Simulation summary

## RbNa₂B₃O₆ in Cc
r2SCAN results
calculated least direct gap: 4.70 eV

## LiCaAs in Pnma
HSE06+D3 results
calculated least direct gap: 1.62 eV
density: 3.57 g/cm³
energy above competing phases: -107 meV/atom

## Cs₂GeO₃ in Cmce
HSE06 results
calculated least direct gap: 4.81 eV

## TaI₂Cl₂ in Immm
HSE06 results
calculated least direct gap: 2.04 eV

## CNOF₅ in Pm
rev-vdW-DF2 results
calculated least direct gap: 3.33 eV

## Tl₂PbZrS₄ in C2/c
HSE06 results
calculated least direct gap: 2.36 eV

## 12R-Cs₂NaAlF₆
r2SCAN results
calculated least direct gap: 7.97 eV

## BaCO₃ in R3̄c
HSE06 results
calculated least direct gap: 6.08 eV

## Ag2MoO3(TeO3) in R3
HSE06 results
calculated least direct gap: 3.40 eV
calculated band gap with spin-orbit coupling: 3.17 eV

## GaSeBr in Pnma
HSE06 results
calculated least direct gap: 3.19 eV

## ZnAsP in P2₁
HSE06 results
calculated least direct gap: 2.29 eV
density: 4.19 g/cm³
energy above competing phases: 58 meV/atom

## Pb₂GeF₆ in P31m
HSE06 results
calculated least direct gap: 3.68 eV

## HgSn₂Br₆ in C2/m
HSE06 results
calculated least direct gap: 2.69 eV

## SrBiO₂Cl in I4mm
HSE06 results
calculated least direct gap: 3.57 eV
density: 5.90 g/cm³
energy above competing phases: 46 meV/atom
expt.: SrBiO2Cl (Cmcm): band gap = 3.5 eV (powder)

## KAlF₄ in P2₁/c
r2SCAN results
calculated least direct gap: 8.29 eV

## LuZrO₃Cl in P4/nmm
HSE06 results
calculated least direct gap: 5.68 eV